Crystal  Space group  Case  Theory  Remark  Result  observed
Pt7Sb  Fm-3m  -  PBE  -  DOS near EF (about ±0.2 eV) 1.132 states/eV per atom  -
Ba1 Mg2 Sb2  P-3m1  -  AM05  -  incompressibility 40 GPa  -
N2 Ti1 Zr1  R-3m  -  PET-OMAD-S (machine-learned potential)  -  formation energy from the elements -1.92 eV atom⁻¹  -
rutile germanium dioxide  -  +1% biaxial strain in the (001) plane  PBEsol  -  speed of sound (shear waves, polycrystal) 4.583 km/s; Debye temperature (elastic) 713.2 K  unstrained GeO2 (rutile, P42/mnm): transverse speed of sound = 4.9 km/s (298 K); unstrained GeO2 (tetragonal, P42/mnm): Debye temperature = 870 K
K1 Li1 S1  P4/nmm  -  PBEsol  without LO-TO splitting  top zone-centre optical mode 410 cm⁻¹  -
C1 Hf1 N1 Ta1  P4/mmm  -  LDA  -  V/N 10.9 Å^3/atom  -
BeZnS2  P-4m2  -2.4% uniaxial strain along [100]  PET-OMAD-S (machine-learned potential)  -  V/N 16.4 Å^3/atom  -
BaSrMg4Sb4  C2/m  -  HSE06  -  calculated energy gap 1.48 eV  -
Ge1 Si1 Sn2  P-4m2  +3.6% biaxial strain in the (001) plane  LDA  -  E(ε) − E(0) 20.85 meV/atom; average in-plane normal stress (+ tensile, − compressive) 3.308 GPa  -
zinc-blende SiGe  F-43m  +1% biaxial strain in the (001) plane, other dimensions held  GLLB-SC  -  effective mass of electrons 0.28 m_e  -
TiSi2-type RuAl2  -  -  PBEsol  -  formation energy from the elements -0.69 eV atom⁻¹  -
ceria (CeO2)  Fm-3m  +2% biaxial strain in the (001) plane  r²SCANh  -  calculated energy gap 2.87 eV  unstrained CeO2 (fluorite, Fm-3m): band gap = 3.2 eV (single crystal, UV-visible absorption)
Al1 In2 N2 P1  I-4m2  -  SevenNet-0 (machine-learned potential)  doubtful: it relaxed to a cell whose proportions differ from the given one's by over 8%  formation energy from the elements -0.25 eV atom⁻¹  -
C1 N1 Nb1 Zr1  I4_1md  -  LDA  -  DOS near EF (about ±0.2 eV) 0.324 states/eV per atom  -
rock-salt niobium carbide  Fm-3m  +1.6% biaxial strain in the (111) plane  MEAM (force field)  -  V/N 12.1 Å^3/atom  unstrained NbC (Fm-3m): volume = 11.16 Å³/atom (diffraction)
TlYSe2  I4/mcm  -  PET-OMAD-S (machine-learned potential)  without LO-TO splitting  top zone-centre optical mode 224 cm⁻¹  -